Simulation summary

Formula  Space group  System  Functional  Volume [Å3/atom]  measured
Cu  -  +0.8% uniaxial strain along [111]  DFT (LDA)  11.0  unstrained Cu (Fm-3m): volume 11.83 Å³/atom (diffraction)
MnS  F-43m  at 2 GPa  DFT-PBE  21.5  MnS (F-43m) at ambient pressure: volume 21.95 Å³/atom (diffraction)
BiIn<sub>3</sub>Ni<sub>8</sub>  P-6m2  -  DFT-PBE  14.5  -
CsCl-type AlNi  -  -1.5% biaxial strain in the (001) plane  EAM (force field)  11.3  unstrained AlNi (Pm-3m): volume 11.96 Å³/atom (diffraction)
InN  F-43m  at 4.5 GPa  DFT-PBE  15.5  InN (P63mc) at ambient pressure: volume 15.39 Å³/atom (diffraction)
GaIn<sub>3</sub>Se<sub>3</sub>S  P3m1  +0.75% biaxial strain in the (0001) plane  PBE+D3(BJ)  27.7  -
Pb<sub>2</sub>SeTe  R-3m  -  DFT-PBEsol  30.6  -
Ni3In3Sn2  Pm  -  DFT (r2SCAN)  18.9  -
NiTiSi<sub>2</sub>  P4/mmm  -1.5% biaxial strain in the (001) plane  DFT-PBE  12.6  -
ZnCaGeSb<sub>2</sub>  P-6m2  -  DFT (LDA)  27.4  -
Ni<sub>3</sub>Pd<sub>3</sub>GeSi<sub>2</sub>  Pm  -1.5% uniaxial strain along [100]  PET-OMat-S (machine-learned potential)  13.2  -
VNiCu  Imm2  +3% uniaxial strain along [001]  DFT (LDA)  11.1  -
GeSi<sub>2</sub>N<sub>4</sub>  Cc  -0.5% uniaxial strain along [010]  SevenNet-0+D3(BJ) (machine-learned potential)  10.1  -
Mg<sub>3</sub>GeO<sub>4</sub>  Cm  -1.5% biaxial strain in the (010) plane  rev-vdW-DF2  10.6  -
fluorite-type NiSi<sub>2</sub>  -  -  DFT-PBEsol  13.0  volume 13.17 Å³/atom (diffraction)
CoNiSi4  R-3m  -1% biaxial strain in the (0001) plane  GFN1-xTB (tight binding)  14.1  -
DyBi2O4I  P4/mmm  -  DFT-PBE  19.0  volume 18.23 Å³/atom (diffraction)
Ga<sub>3</sub>InO<sub>6</sub>  Cm  +1% biaxial strain in the (010) plane  DFT-PBEsol  11.6  -
Ni<sub>9</sub>Fe<sub>2</sub>Mn  P-3m1  -1.5% biaxial strain in the (0001) plane  SevenNet-0 (machine-learned potential)  10.9  -
kesterite ZnCu<sub>2</sub>GeTe<sub>4</sub>  -  +1.6% biaxial strain in the (001) plane  DFT (LDA)  26.6  -
Fe13Co3  P4/mmm  -  DFT-PBE  11.6  -
Ba2PbTiO6  Fm-3m  -  DFT-PBE  14.5  -
double perovskite AgCs<sub>2</sub>AsCl<sub>6</sub>  Fm-3m  -  DFT-PBE  29.5  -
Zn<sub>5</sub>Se<sub>4</sub>Te  I-4m2  +2% biaxial strain in the (100) plane  DFT-PBE  25.4  -